First-principles data

compound; symmetry; method; remark; result; experimental value
MnCeK2O4; P2/c; r2SCAN+U; the magnetic order is undecided; "largest atomic magnetic moment 4.29 Bohr magnetons; magnetic polarization J 0.00 T; E(lowest non-FM order) − E(FM) 0.0 meV per magnetic atom"; -
Ga3Hf5; P63/mcm; r2SCAN; the magnetic order is undecided; "largest atomic magnetic moment 0.15 Bohr magnetons; magnetic polarization J 0.06 T; unsigned degree of spin polarisation at EF 0.00 %; E(lowest non-FM order) − E(FM) 1 meV per magnetic atom"; -
Sc10Sb3Te3; P-62m; r2SCAN+rVV10; -; "largest atomic magnetic moment 0.29 Bohr magnetons; magnetic polarization J 0.00 T; unsigned degree of spin polarisation at EF 0.00 %; E(lowest non-FM order) − E(FM) -6 meV per magnetic atom"; -
MnNdSi2; Cmcm; r2SCAN+rVV10; 4f moments left out; "largest atomic magnetic moment 3.17 Bohr magnetons; magnetic polarization J 0.00 T; unsigned degree of spin polarisation at EF 0.00 %; E(lowest non-FM order) − E(FM) -55 meV per magnetic atom"; ordered moment = 2.29 μB (TbFeSi2 type, for Mn, neutron diffraction), net moment = 1.02 μB/atom (extrapolated to infinite field, at 4.2 K, by magnetic measurements, on a polycrystal)
Ag7Zn(P2O7)4; C2; HSE06; the magnetic order is undecided; "largest atomic magnetic moment 0.56 Bohr magnetons; magnetic polarization J 0.02 T; E(lowest non-FM order) − E(FM) -32 meV per magnetic atom"; -
hexagonal Gd2O2S; -; r2SCAN; -; "largest atomic magnetic moment 6.86 Bohr magnetons; magnetic polarization J 0.00 T; E(lowest non-FM order) − E(FM) -6 meV per magnetic atom"; ordered moment = 6.78 μB (powder, for Gd, 1.8 K, magnetisation plateau above 12 T)
Nb2Mn2Mg2O9; P-3c1; HSE06; -; "largest atomic magnetic moment 4.20 Bohr magnetons; magnetic polarization J 0.00 T; E(lowest non-FM order) − E(FM) -39 meV per magnetic atom"; -
PtCoTi; Cmcm; r2SCAN; -; "largest atomic magnetic moment 1.39 Bohr magnetons; magnetic polarization J 0.00 T; unsigned degree of spin polarisation at EF 0.00 %; E(lowest non-FM order) − E(FM) -5 meV per magnetic atom"; -